Computed values

With MACE-MPA-0 (machine-learned potential), we obtain for Sr2TiZrO6 (C2/m) (remark: without LO-TO splitting) a highest Γ-point phonon frequency of 777 cm-1.
With GGA-PBEsol, we obtain for LaCuSi (lanthanum copper silicide) (P6_3/mmc) (using the LaZnSi cell parameters) (remark: without LO-TO splitting) a highest Γ-point phonon frequency of 278 cm-1.
With GGA-PBEsol, we obtain for Hg2Zn3SSe4 (R3m) (biaxial ε_∥ = +2.4%, (11-20) plane) (remark: without LO-TO splitting) a highest Γ-point phonon frequency of 292 cm-1.
With HSE06 hybrid DFT, we obtain for La2YO3 (lanthanum yttrium oxide) (P-3m1) (biaxial ε_∥ = +2.4%, (0001) plane) (remark: without LO-TO splitting) a highest Γ-point phonon frequency of 370 cm-1.
With DFT-LDA, we obtain for intermetallic BaZnGa2Al (I-4m2) (remark: without LO-TO splitting) a highest Γ-point phonon frequency of 260 cm-1.
With GGA-PBEsol, we obtain for hafnon (HfSiO4) (biaxially strained by +2% in the (110) plane, cell otherwise fixed) (remark: without LO-TO splitting) a highest Γ-point phonon frequency of 949 cm-1. In experiments on unstrained HfSiO4 (I41/amd), the highest zone-centre phonon is 1018 cm⁻¹ (Raman spectroscopy).
With HSE06 hybrid DFT, we obtain for NaSbSe2 (R-3m) (biaxial ε_∥ = +0.75%, (11-20) plane) (remark: without LO-TO splitting) a highest Γ-point phonon frequency of 195 cm-1.
With r2SCAN meta-GGA, we obtain for TiCuZnIn (F-43m) (remark: without LO-TO splitting) a highest Γ-point phonon frequency of 210 cm-1.
Calculations on orthorhombic Sb2Se3 (Pnma) (uniaxial strain ε = -1% along [001]) with r2SCAN+D3(BJ) (remark: without LO-TO splitting) yield a highest Γ-point phonon frequency of 231 cm-1. When unstrained Sb2Se3 (orthorhombic Pbnm, Pnma) is measured, the highest zone-centre phonon is 213.3 cm⁻¹ (single crystal, Raman spectroscopy).
Calculations on B20 CoSi (uniaxial strain ε = -1.2% along [110]) with GFN1-xTB (tight binding) (remark: without LO-TO splitting) yield a highest Γ-point phonon frequency of 420 cm-1. Measurements on unstrained CoSi (P213) find a highest zone-centre phonon of 420 cm⁻¹ (single crystal, infrared reflectivity).
Calculations on delta′-Ti2N (biaxial ε_∥ = +2%, (001) plane) with HSE12s (remark: without LO-TO splitting) yield a highest Γ-point phonon frequency of 669 cm-1.
With GGA-PBEsol, we obtain for Cs2AgRhCl6 (cesium silver rhodium chloride) (P-3m1) (biaxial ε_∥ = +1%, (10-10) plane) (remark: without LO-TO splitting) a highest Γ-point phonon frequency of 314 cm-1.
With r2SCAN meta-GGA, we obtain for BaSr2CaO4 (barium strontium calcium oxide) (Cmmm) (biaxial ε_∥ = -0.8%, (001) plane) (remark: without LO-TO splitting) a highest Γ-point phonon frequency of 441 cm-1.
Calculations on AlInGa2N2As2 (Pm) (biaxial ε_∥ = +3%, (001) plane) with PET-OMat-S (machine-learned potential) (remark: without LO-TO splitting) yield a highest Γ-point phonon frequency of 515 cm-1.
Calculations on NaAlO2 (sodium aluminum oxide) (I-42d) with r2SCAN meta-GGA (remark: without LO-TO splitting) yield a highest Γ-point phonon frequency of 812 cm-1.
With MACE-MPA-0 (machine-learned potential), we obtain for CuScO2 (copper scandium oxide) (Pna2_1) (remark: without LO-TO splitting) a highest Γ-point phonon frequency of 598 cm-1.
Calculations on intermetallic Rh5Ru (P4/mmm) with PET-OMAD-S (machine-learned potential) (remark: without LO-TO splitting) yield a highest Γ-point phonon frequency of 242 cm-1.
Calculations on intermetallic MoAgNi2 (Pmm2) with MACE-MPA-0 (machine-learned potential) (remark: without LO-TO splitting) yield a highest Γ-point phonon frequency of 219 cm-1.
With GGA-PBEsol, we obtain for CsBeAs (cesium beryllium arsenide) (P-6m2) (remark: without LO-TO splitting) a highest Γ-point phonon frequency of 523 cm-1.
Calculations on intermetallic Ti4GaPb (P-6m2) with GGA-PBEsol (remark: without LO-TO splitting) yield a highest Γ-point phonon frequency of 303 cm-1.
With GGA-PBEsol, we obtain for In2GaAlP4 (indium gallium aluminum phosphide) (P3m1) (at 8 gigapascals) (remark: without LO-TO splitting) a highest Γ-point phonon frequency of 479 cm-1.
Calculations on SrAsH (P21/m) (+1.6% biaxial strain in the (010) plane) with GGA-PBEsol (remark: without LO-TO splitting) yield a highest Γ-point phonon frequency of 1874 cm-1.
Calculations on intermetallic Mn2IrIn (F-43m) with PET-OMat-S (machine-learned potential) (remark: not the ground state; without LO-TO splitting) yield a highest Γ-point phonon frequency of 205 cm-1.
With vdW-DF-C09, we obtain for LaIr2 (Fd-3m) (remark: without LO-TO splitting) a highest Γ-point phonon frequency of 209 cm-1.
Calculations on intermetallic PdAuZn (Cm) (biaxially strained by -2.25% in the (001) plane, cell otherwise fixed) with PET-OMat-S (machine-learned potential) (remark: without LO-TO splitting) yield a highest Γ-point phonon frequency of 201 cm-1.
With r2SCAN meta-GGA, we obtain for Ta6Cu3Ag (Amm2) (remark: without LO-TO splitting) a highest Γ-point phonon frequency of 203 cm-1.
With r2SCAN meta-GGA, we obtain for AgCuAl2O4 (silver copper aluminum oxide) (P-6m2) (remark: without LO-TO splitting) a highest Γ-point phonon frequency of 835 cm-1.
Calculations on K2Li4LaAcAs4 (C2/m) (biaxially strained by +1% in the (001) plane, cell otherwise fixed) with GGA-PBEsol (remark: without LO-TO splitting) yield a highest Γ-point phonon frequency of 383 cm-1.
Calculations on ScGe2 (scandium germanide) (Cmcm) (biaxial ε_∥ = -1%, (001) plane) with PET-OMat-S (machine-learned potential) (remark: without LO-TO splitting) yield a highest Γ-point phonon frequency of 265 cm-1.
With PET-OMAD-S (machine-learned potential), we obtain for InB3N3As (P3m1) (remark: without LO-TO splitting) a highest Γ-point phonon frequency of 1448 cm-1.
With GGA-PBEsol, we obtain for K6H4IBr (C2/m) (remark: without LO-TO splitting) a highest Γ-point phonon frequency of 679 cm-1.
With rev-vdW-DF2, we obtain for AlTe (aluminum telluride) (R-3m) (C2/m starting geometry) (remark: without LO-TO splitting) a highest Γ-point phonon frequency of 430 cm-1.